1. Tl2AsF5 (space group Cm, monoclinic): r2SCAN+rVV10 total magnetic moment per atom 0.00 μ_B/atom
2. CdBe2Te3 (space group Fdd2, orthorhombic), (010) face: band alignment in G0W0 (on r2SCAN's bands) G0W0 ionization potential 6.27 eV, one-shot GW electron affinity at the most stable facet 3.17 eV
3. Fe4AlGe (space group P3m1, trigonal): r2SCAN+rVV10 formation energy from the elements -0.06 eV atom⁻¹
4. Mn2Co3Si (space group P63/mmc, hexagonal): r2SCAN density 7.16 g/cm3, cohesive energy (E_coh) 4.49 eV atom⁻¹, total DOS at the Fermi energy 0.562 per eV per atom
5. La24MgAl7O48 (space group Cm): HSE06 theoretical VBM–CBM gap 2.23 eV
6. CuCd2AlTe4 (space group I-42m, tetragonal): r2SCAN shear modulus 19 GPa, elastic modulus 50 GPa
7. Ca14HgCdO16 (space group P4/mmm): HSE06 formation energy from the elements -2.70 eV atom⁻¹
8. Sc2Hf4SnSb (space group Amm2, orthorhombic): r2SCAN volume per atom 23.1 Å³ per atom
9. Mn3Al2Ge (space group Cmmm, orthorhombic), neutral manganese vacancy (V_Mn), Mn-rich: r2SCAN formation enthalpy 0.70 eV
10. MnRh (space group Pm-3m, cubic), compare: elements: RPBE GGA-RPBE atomic volume 14.38 Å³ per atom, RPBE formation energy -0.248 eV atom⁻¹, maximum local magnetic moment (RPBE) 3.65 μB [observed: volume 14.20 Å³/atom (diffraction)]
11. Zr2CuGa3 (space group Cm): r2SCAN (remark: −2.05 eV and −2.07 eV on other faces) F adsorption energy (r2SCAN) -2.268 eV
12. TaPd12In3 (space group I4/mmm, tetragonal), (102) face: r2SCAN work function 4.74 eV
13. CaSc5Pd6 (space group P4/mmm, tetragonal), neutral palladium vacancy (V_Pd): r2SCAN total magnetic moment difference (cell with one vacancy minus perfect cell) 0.00 μB
14. rutile HfO2 (space group P42/mnm), no spin: r2SCAN formation energy from the elements -3.76 eV atom⁻¹ [observed: HfO2 (phase not stated): formation enthalpy -1113.7 kJ/mol]
15. Zn5Al7 (space group Pmm2, orthorhombic), (001) face: r2SCAN surface energy per unit area 0.94 J/m²
16. Pt31HfS32 (space group Imm2, orthorhombic): r2SCAN shear modulus 31 GPa, elastic modulus 87 GPa